HSE06+D3(BJ) run on diarsenic triselenide (As2Se3) [No. 12] finished: calculated E_gap = 0.92 eV [experiment: As2Se3 (amorphous): optical gap = 1.76 eV (Tauc plot)]
HSE06 run on (100)-oriented As2In3P surface [No. 44], t_film = 8.5 Å finished: calculated E_gap = 1.71 eV [experiment: bulk As2In3P (alloy, F-43m): band gap = 0.7 eV (0 K, transmission edge and photoluminescence)]